compound, space group, case, functional, remark, result, lab value
ordered AgI0.5Br0.5, "P4/mmm, no. 123", -, GFN1-xTB (tight binding), -, total energy with respect to the P4/nmm-ordered phase -6.676 meV/atom, -
BiGaSe2Te, "R3m, no. 160", -, PET-MAD-S 1.6 (machine-learned potential), doubtful: it includes the strain energy of another functional's geometry, ΔH_f -0.35 eV atom⁻¹, -
A-type Lu2O3, P-3m1, -, PBE+D3, -, lowest ω_opt(Γ) (< 0 if imaginary) 99.14 cm-1, -
FeAsS, "P2_1/c, no. 14", (100) plane strained biaxially by -1%, PET-OMat-S (machine-learned potential), -, atomic volume 14.3 Å³/atom, unstrained FeAsS (P21/c): volume 14.62 Å³/atom (diffraction)
ordered Hf0.75Ti0.25N, "Pm-3m, no. 221", -, r²SCAN, -, a-axis length 4.460 angstrom; crystallographic density D_x 11.97 g/cm^3; mean NN distance 2.230 angstrom, -
Ge2SbScSe5, "P3m1, no. 156", -, GW (G0W0 from PBE), -, computed electronic band gap 0.89 eV, -
LaOBiS2, -, "sheet, +1.6% biaxial strain in its plane", GGA-PBE, -, electron affinity (EA) 4.43 eV, -
Pb2SnTiO6, "R3m, no. 160", -, AM05, -, effective mass of electrons 0.87 m₀, -
SnMoS2Se2, "P3m1, no. 156", (0001) plane strained biaxially by +0.8%, PBE+D3(BJ), -, atomic volume 20.9 Å³/atom, -
CsKI2, P-3m1, -, HSE06@PBE, -, computed lowest direct bandgap 4.663 eV, -
TiVO4, "Cmmm, no. 65", (001) plane strained biaxially by +2%, GGA-PBE, "doubtful: the average over energy may be far from the value at the Fermi level itself, and can even change the other way", mean density of states in a window of roughly ±0.2 eV centred on E_F 0.444 states/eV per atom, -
NbZrN2, "P-6m2, no. 187", -, GGA-PBEsol, -, "mean density of states in a window of roughly ±0.2 eV centred on E_F 0.377 states/eV per atom; unscreened plasma energy averaged over polarisation directions 4.281 eV; bare in-plane plasma frequency ω_p,ab 3.564 eV; bare c-axis plasma frequency ω_p,c 5.439 eV; directionally averaged resistivity–mean free path product 12.84 10⁻¹⁶ Ω m²; resistivity–mean free path product in the basal plane 18.17 10⁻¹⁶ Ω m²", -
MoCoSi, "P-62m, no. 189", -, GGA-PBE, -, atomic volume 12.7 Å³/atom, -
MnO, "R-3m, no. 166", -, HSE, -, highest spin moment of any atom 4.255 μ_B, "ordered moment 4.7 μB (NaCl type, rhombohedrally distorted, for Mn)"
Ge3SiO8, P2/m, -, GGA-PBEsol, -, ΔH_f -1.99 eV atom⁻¹, -
SnPtSe4, P3m1, -, r2SCAN+D3(BJ), -, crystallographic density D_x 7.232 g/cm^3; mean NN distance 2.607 angstrom; a-axis length 3.761 angstrom; unit cell dimension c 11.80 angstrom; average of the 3 shortest interatomic distances from the Se site 2.607 angstrom, -
Zn3SeTe2, "C222, no. 21", -, PET-OMat-S (machine-learned potential), without LO-TO splitting, maximum zone-center phonon frequency (no LO-TO splitting) 193 cm-1, -
ferroelectric LiNbO3, "R3c, no. 161", -, GW (G0W0 from PBE), -, computed lowest direct bandgap 5.032 eV, "smallest direct gap 4.0 eV (single crystal, 298 K, direct transition)"
Mo4S2SeTe5, "P3m1, no. 156", -, rev-vdW-DF2, doubtful, second-order elastic constant C44 13.78 GPa; ν_H 0.236, -
ordered W0.5Mo0.5N, "Cc, no. 9", (010) plane strained biaxially by +0.5%, MACE-MPA-0 (machine-learned potential), doubtful, energy relative to the unstrained structure 1.303 meV/atom; mean in-plane normal stress in the tension-positive convention 4.181 GPa, -
Hf2ZrMoC4, C2/m, -, PET-OMat-S (machine-learned potential), -, atomic volume 12.0 Å³/atom, -
InGa2P2As, "Imm2, no. 44", [100] axis strained uniaxially by +2.4%, GGA-PBEsol, -, a-axis length 4.075 angstrom; lattice parameter b 3.995 angstrom; unit cell dimension c 16.86 angstrom; crystallographic density D_x 4.733 g/cm^3; mean NN distance 2.426 angstrom; shortest bond length from Ga to its first coordination sphere 2.391 angstrom, -
fcc Sn, -, -, LDA, -, crystallographic density D_x 7.635 g/cm^3; mean NN distance 3.318 angstrom; a-axis length 4.692 angstrom; average of the 12 shortest interatomic distances from the Sn site 3.318 angstrom, "Sn (white tin (tetragonal), I41/amd): density 7.31 g/cm³"
zinc-blende CdTe, F-43m, -, LDA, -, second-order elastic constant C44 18.22 GPa; ν_H 0.380; polycrystalline longitudinal sound velocity 3.295 km s⁻¹; transverse sound velocity v_t of the polycrystalline aggregate 1.450 km s⁻¹; Debye temperature (elastic) 152.6 K, "C44 20.44 GPa (zincblende, 300 K), Poisson's ratio 0.4, longitudinal speed of sound 3.4 km/s (zincblende, 300 K), transverse speed of sound 1.7 km/s (zincblende, 300 K), Debye temperature 160 K (cubic)"
wurtzite AlP, -, (11-20) plane strained biaxially by -3.6%, LDA, -, lowest ω_opt(Γ) (< 0 if imaginary) 86.59 cm-1, -
cubic BaFeO3, Pm-3m, +0.5% biaxial strain in the (001) plane, GGA-PBE, -, mean density of states in a window of roughly ±0.2 eV centred on E_F 0.229 states/eV per atom; electron spin polarization in an energy window around E_F -22.26 %; highest spin moment of any atom 2.853 μ_B; energy relative to the unstrained structure 0.476 meV/atom; mean in-plane normal stress in the tension-positive convention 0.953 GPa, -
ordered Sn0.5Ge0.5S2, -, two-dimensional (2D) nanosheet, HSE06+D3(BJ), -, computed electronic band gap 1.83 eV, -
LuAlSi2O7, "C2/c, no. 15", in the LuScSi2O7 lattice, mBJ, doubtful, hole effective mass (harmonic mean over directions) 2.977 m₀, -
ordered Hf0.5Ti0.5O2, "Pmmm, no. 47", [010] axis strained uniaxially by -1.5%, GGA-PBE, -, computed electronic band gap 1.86 eV, "Hf0.5Ti0.5O2 (orthorhombic, Pbcn): optical gap 3.42 eV (nanostructure, nanocrystalline sputtered film, allowed indirect transition, optical transmission)"
BaNiAl4O8, "Imm2, no. 44", -, r²SCAN, -, magnetization M 0.14 μ_B/atom, -
FeMn3, "Pmmm, no. 47", -, SCAN, doubtful, mean density of states in a window of roughly ±0.2 eV centred on E_F 1.393 states/eV per atom; Fermi-surface average of v_F 2.798 10⁵ m/s, -
Pt2Si, "P6_3/mmc, no. 194", external pressure of 8 GPa, r2SCAN+rVV10, -, mean density of states in a window of roughly ±0.2 eV centred on E_F 0.383 states/eV per atom, -